Within r2SCANh, ordered Cd0.5Zn0.5O (space group P-4m2, tetragonal) (on the lattice of MgZnO2) is found to have a calculated minimum direct band gap of 1.270 eV.

SrZnC2O6 (space group R-3, rhombohedral) (+0.75% biaxial strain in the (10-10) plane) was studied in DD-PBE0, where its calculated bandgap energy equals 8.00 eV.

B2NP (space group P-4m2, tetragonal) (+2.4% biaxial strain in the (110) plane) was studied in DFT-LDA, where its elastic strain energy equals 16.24 meV atom⁻¹ and its mean in-plane stress (negative in compression) equals 12.56 GPa.

HfCrN (space group P4/nmm, tetragonal) was studied in DFT (PBEsol), where its DOS within ~0.2 eV of E_F equals 0.529 states/eV per atom.

Within r2SCAN+D3(BJ), Sr3Bi2Se4Te2 (space group R-3m, rhombohedral) is found to have an E_f of -1.45 eV per atom.

Within vdW-DF, ordered Hf0.5Zr0.5Co2 (space group F-43m, cubic) is found to have a DOS within ~0.2 eV of E_F of 1.419 states/eV per atom.

Within DFT (r2SCAN), Ga2Al3P4As (space group Imm2) (+2.4% biaxial strain in the (010) plane, other dimensions held) (remark: without LO-TO splitting) is found to have an ω_max(Γ) of 448 cm⁻¹.

Ag2SrGeCl6 (space group R3, rhombohedral) was studied in DFT (r2SCAN), where its frequency of the lowest Γ-point optical mode (negative values denote imaginary frequencies) equals 34.13 cm⁻¹, its direction-averaged optical dielectric constant equals 3.651, its isotropically averaged refractive index n(λ → ∞) equals 1.911 and its double refraction (n_e − n_o) equals -0.035.

Within DFT (PBEsol), K2HfRuO6 (space group Fm-3m, cubic) (on the lattice of K2NbRuO6) is found to have an electrical resistivity at 300 K of 10.9 μΩ-cm.

Within HISS, HgZn2TeSe2 (space group Imm2, orthorhombic) is found to have a max. Γ phonon freq. (computed cell) of 209.9 cm⁻¹.

KRhSe2 (space group P-3m1, trigonal) was studied in DFT (r2SCAN), where its E_f equals -0.87 eV per atom.

Within DFT (PBEsol), 2H-aluminum phosphide (at 6 GPa) is found to have a frequency of the lowest Γ-point optical mode (negative values denote imaginary frequencies) of 85.44 cm⁻¹, a lattice thermal conductivity at 300 K, averaged over x, y and z of 65.82 W/mK, a lattice contribution to the thermal conductivity normal to the c axis at 300 K of 65.47 W/mK, a κ_L along the c axis at 300 K of 66.52 W/mK and a mean phonon thermal conductivity κ_ph at 300 K, excluding phonon-isotope scattering of 65.82 W/mK. In experiments on AlP (F-43m) at ambient pressure, the thermal conductivity is 0.9 W/(cm K), or 90 W/(m K) (300 K). In experiments on AlP (zincblende, F-43m) at ambient pressure, the thermal conductivity is 90 W/(m K) (298 K).

magnesium boron nitride (space group P63/mmc, hexagonal) (+3% uniaxial strain along [1-100]) was studied in DFT (r2SCAN), where its static k value equals 8.9.

Within PET-OMat-S (machine-learned potential), FeNi2Te4 (space group C2/m, monoclinic) (at 10 GPa) is found to have an average volume per atom of 18.3 Å³ per atom.

Ta3Mo3Pt2 (space group R32, rhombohedral) was studied in EAM (force field), where its frequency of the lowest Γ-point optical mode (negative values denote imaginary frequencies) equals 75.07 cm⁻¹.

Within DFT (r2SCAN), MgHg5Se4Te2 (space group P3m1, trigonal) (+1% biaxial strain in the (0001) plane) (remark: without LO-TO splitting) is found to have an ω_max(Γ) of 240 cm⁻¹.

Ba4TeSe3 (space group R-3m) was studied in DFT (PBEsol), where its calculated bandgap energy equals 1.53 eV.

Ga4Al3PAs6 (space group R3m, rhombohedral) (+3% uniaxial strain along [0001]) was studied in SevenNet-0 (machine-learned potential) (remark: without LO-TO splitting), where its ω_max(Γ) equals 354 cm⁻¹.

Cs2SrSe2O8 (space group R-3m) was studied in DFT (r2SCAN), where its m_e* equals 0.51 m0.

iron chromium sulfide (space group C2/m, monoclinic) (at 12 GPa) was studied in r2SCAN+rVV10, where its DOS within ~0.2 eV of E_F equals 0.481 states/eV per atom.

dinickel silicide (space group P-62m, hexagonal) was studied in DFT (r2SCAN) (remark: without LO-TO splitting), where its ω_max(Γ) equals 407 cm⁻¹.

Within PET-OMAD-S (machine-learned potential), IrIn6 (space group P4/mmm, tetragonal) is found to have an average volume per atom of 23.5 Å³ per atom.

Within DFT (PBEsol), chalcopyrite copper gallium diselenide (+2.25% biaxial strain in the (110) plane) (remark: without LO-TO splitting) is found to have an ω_max(Γ) of 234 cm⁻¹. Experiment gives unstrained CuGaSe2 (I-42d) a highest zone-centre phonon of 257 cm⁻¹ (polarised infrared reflectivity).

Within RPA@r2SCAN, SnSi5P6 (space group Cm, monoclinic) is found to have an E_f of -0.12 eV per atom.

CdLaCuGa2 (space group I-4m2, tetragonal) was studied in SOGGA11, where its average volume per atom equals 21.6 Å³ per atom.

Within PET-OMat-S+D3(BJ) (machine-learned potential), AsPTe3 (space group Cm, monoclinic) is found to have a frequency of the lowest Γ-point optical mode (negative values denote imaginary frequencies) of 50.78 cm⁻¹.

InAl2GaAsSb3 (space group Pm, monoclinic) was studied in SCAN0, where its average volume per atom equals 28.2 Å³ per atom.

Within rMS-RPBEl, ScCo2Pb (space group Fm-3m, cubic) is found to have a net magnetization of 0.35 μ_B/atom.

Within r2SCAN+SOC, AgLaZnIn2 (space group I-4m2, tetragonal) is found to have a calculated bandgap energy of 0.00 eV.

alumina (space group Cmc21, orthorhombic) (+3% biaxial strain in the (001) plane) was studied in DD-r2SCANH, where its calculated minimum direct band gap equals 8.163 eV. In experiments on unstrained Al2O3 (α (sapphire), R-3c), the band gap is 8.8 eV.

Within hybrid DFT (HSE06), AgZnSbO4 (space group I-4, tetragonal) (on the lattice of AgZnPO4) is found to have a calculated bandgap energy of 1.78 eV.

Sc3SiN (space group P4/mbm) was studied in MACE-MPA-0 (machine-learned potential), where its E_f equals -1.19 eV per atom.